Calculated properties

At the HSE06@PBE level, Al2 Ba1 O6 Zr1 in P4/mmm, No. 123 shows a calculated smallest direct gap of 4.059 eV.

At the GGA-PBE level, C1 O8 Si3 in C2/m, No. 12 shows a density of 3.895 g/cm3, an avg. NN distance r_NN of 1.654 Å, an a of 8.725 Å, a lattice constant b of 5.121 Å, a unit-cell edge length c of 4.283 Å and a lattice angle β of the conventional cell of 92.24 deg.

At the RPBE level, zirconium orthosilicate (ZrSiO₄) in P3̄m1, No. 164 shows a V/N of 23.2 Å^3/atom. Experimentally, ZrSiO4 (I41/amd) has a volume of 10.94 Å³/atom (diffraction).

At the PBE+U level, Cr1 F6 K3 in Fm3̄m, No. 225 shows a highest spin magnetic moment among all atomic sites of 2.910 μ_B.

According to LDA, C3 Nb2 Ta1 in Immm, No. 71 (-2% biaxial strain in the (001) plane) has a lowest optical-branch frequency at the BZ center (negative for an imaginary mode) of 145.5 cm^-1.

According to GGA-PBEsol, wurtzite cadmium(II) selenide has a lowest optical-branch frequency at the BZ center (negative for an imaginary mode) of 33.03 cm^-1.

According to HSE, Br1 Cl3 Li4 in R3̄m, No. 166 has a calculated band gap of 6.30 eV.

According to GGA-PBE, Hf1 N4 Ti1 Zr2 in C2, No. 5 has a formation energy from the elements of -1.66 eV atom⁻¹.

At the GGA-PBE level, C1 N1 Nb1 W1 in P3m1, No. 156 (+2.25% biaxial strain in the (0001) plane, other dimensions held) shows an avg. NN distance r_NN of 2.232 Å, a minimum first-shell distance around Nb of 2.299 Å and a maximum first-shell bond length around niobium of 2.303 Å.

According to GGA-PBE, Au1 O2 P1 in R3̄m, No. 166 has a calculated band gap of 0.00 eV.

According to PET-OMat-S (machine-learned potential), Mo1 O9 Re2 in P4/mmm, No. 123 (+3% biaxial strain in the (110) plane) has a V/N of 14.2 Å^3/atom.

According to MACE-MPA-0 (machine-learned potential), As2 Ga1 In3 P2 in Cm, No. 8 (+1% uniaxial strain along [010]) has a strain energy of 0.575 meV per atom and a σ_uniaxial (tensile > 0) of 0.689 GPa.

At the GGA-PBEsol level, La1 O6 Rb1 Sn2 in P4/mmm, No. 123 (+1.5% biaxial strain in the (100) plane) shows a V/N of 13.8 Å^3/atom.

At the GGA-PBEsol level, Ag1 Cl6 Rb2 Sb1 in Fm3̄m, No. 225 shows an average electron effective mass of 0.35 mₑ.

According to GFN1-xTB (tight binding), In2Ga3AlP6 in P3m1 has a lowest optical-branch frequency at the BZ center (negative for an imaginary mode) of 37.30 cm^-1.

According to GGA-PBEsol, Ag2 Ge1 Mg1 Te4 in I4̄, No. 82 (-1.6% biaxial strain in the (001) plane) has a strain energy of 2.160 meV per atom and a direction-averaged in-plane stress σ_ip (positive for tension) of -0.689 GPa.